Task: estimate the HSE06 result for As2 Ga6 P1 Sb3 (Pm) (uniaxial strain ∥ [001]: +1.5%) (remark: doubtful: the step to a band edge, which was taken from another method's bands, may not hold here).
Answer: theoretical smallest direct gap 0.419 eV

Q: What does LAK give for Ba1 Br2 Cl1 Cs1 (P4/mmm) (keeping the CsPbClBr2 lattice)?
A: The theoretical smallest direct gap is 4.864 eV.

Task: estimate the PBE0@PBE result for Ge1 N8 Si3 Sn1 Zr1 (R3m) (uniaxial strain ∥ [0001]: +2.4%).
Answer: theoretical smallest direct gap 2.638 eV

Q: What does HSE06+D3(BJ) give for Ag2 H2 O1 Se1 (Pm) (+3% shear deformation between [010] and [100]) (remark: doubtful: the step to a band edge, which was taken from another method's bands, may not hold here)?
A: The theoretical smallest direct gap is 0.634 eV.

Task: estimate the PBE result for Nb1 O4 Y1 (I-4m2) (under an applied pressure of 4 GPa).
Answer: theoretical smallest direct gap 2.416 eV
Experimentally, Nb1 O4 Y1 (C2/c) at ambient pressure has an optical gap of 4.4 eV (luminescence excitation spectrum).

Q: What does PBE+D3(BJ) give for ordered W0.5Mo0.5S1.5Se0.5 (Cm) (under biaxial strain of +3% in the (100) plane, other dimensions fixed)?
A: The theoretical smallest direct gap is 1.035 eV.

Q: What does AM05 give for ordered ZnS0.75Se0.25 (P3m1) ((0001) plane strained biaxially by +1%)?
A: The theoretical smallest direct gap is 1.745 eV.

Task: estimate the r2SCAN result for tetragonal SrHfO3.
Answer: theoretical smallest direct gap 4.693 eV
Experimentally, SrHfO3 (Pnma) has a band gap of 6.1 eV (film, spectroscopic ellipsometry).

Task: estimate the PBEsol result for Br12 Pt1 Rb4 Ti1 (P-3m1).
Answer: theoretical smallest direct gap 1.319 eV

Q: What does GLLB-SC give for ordered AlSb0.75P0.25 (P-43m) ((001) plane strained biaxially by -1%)?
A: The theoretical smallest direct gap is 1.595 eV.

Q: What does PBEsol give for CaAg2GeO4 (I-42m) (+1.6% uniaxial strain along [100])?
A: The theoretical smallest direct gap is 0.314 eV.

Q: What does LDA give for a free-standing 2D crystal of Bi3 Sb1 Te6 (+0.5% equibiaxial in-plane strain)?
A: The theoretical smallest direct gap is 1.108 eV.

Task: estimate the PBE result for fluorite MgF2 (uniaxial strain ∥ [110]: -3%).
Answer: theoretical smallest direct gap 6.749 eV
In the lab, unstrained MgF2 (P42/mnm) shows a band gap of 12.4 eV (reflectance).

Task: estimate the PBE0@PBE result for Cl1 H2 Na2 Sb1 (Pm).
Answer: theoretical smallest direct gap 2.067 eV

Task: estimate the GLLB-SC result for ordered PbZr0.5Ti0.5O3 (Amm2) (uniaxial strain ∥ [010]: +2%).
Answer: theoretical smallest direct gap 3.998 eV

Task: estimate the GW (G0W0 from PBE) result for Al1 Ba2 Nb1 O6 (Fm-3m).
Answer: theoretical smallest direct gap 4.582 eV

Task: estimate the HSE06@PBE result for a sheet of GaS (+3% biaxial strain in its plane).
Answer: theoretical smallest direct gap 2.836 eV

Q: What does HSEsol give for a free-standing 2D crystal of ordered InSe0.5S0.5?
A: The theoretical smallest direct gap is 2.378 eV.

Q: What does HSE06 give for a free-standing 2D crystal of Mo1 S2?
A: The theoretical smallest direct gap is 2.393 eV.

Q: What does PBE give for Janus SnSSe (P3m1)?
A: The theoretical smallest direct gap is 1.193 eV.

Task: estimate the B3LYP result for ordered Hf0.25Ti0.25Zr0.5O2 (I-42m) ((001) plane strained biaxially by +0.75%).
Answer: theoretical smallest direct gap 5.488 eV

Task: estimate the PBE+D3 result for Cl4 Cu1 In1 (C2/m).
Answer: theoretical smallest direct gap 0.349 eV

Task: estimate the r2SCAN result for Al1 B1 In2 N4 (Cm).
Answer: theoretical smallest direct gap 1.035 eV

Task: estimate the PBEsol result for Al1 Ga1 O3 (Pmn21) ((001) plane strained biaxially by -0.5%).
Answer: theoretical smallest direct gap 2.498 eV
In experiments on Al1 Ga1 O3 (alloy, R-3c), the band gap is 6.45 eV (film, XPS energy-loss onset).

Q: What does HSE06@PBE give for As2 Cd2 O7 (C2/m) (keeping the Zn2As2O7 lattice)?
A: The theoretical smallest direct gap is 4.405 eV.

Task: estimate the PBE result for Mg2Si (Fm-3m) (on the lattice of Mg2Ge).
Answer: theoretical smallest direct gap 1.860 eV
Measurements on unstrained Mg2Si (Fm-3m) find a smallest direct gap of 2.17 eV.

Q: What does PBE give for Al1 As5 Ga6 P2 (Cm)?
A: The theoretical smallest direct gap is 0.700 eV.

Task: estimate the HSE06 result for LaSc2S4I (P4/mmm) (on the lattice of LaSc2S4Br).
Answer: theoretical smallest direct gap 1.499 eV

Task: estimate the PBE+D3(BJ) result for HfTiCl8 (P2).
Answer: theoretical smallest direct gap 2.394 eV

Q: What does GLLB-SC give for Br1 Cs1 Ge1 I2 (Pmmm) (uniaxial strain ∥ [100]: -2%)?
A: The theoretical smallest direct gap is 2.876 eV.

Task: estimate the LDA result for β-SnF2 (P212121) (uniaxial strain ∥ [100]: +2%, transverse dimensions constant).
Answer: theoretical smallest direct gap 3.691 eV

Task: estimate the optB86b-vdW result for trigonal Se (P3221).
Answer: theoretical smallest direct gap 0.532 eV
As measured, Se (P3221) has a smallest direct gap of 1.95 eV (at an unstated temperature).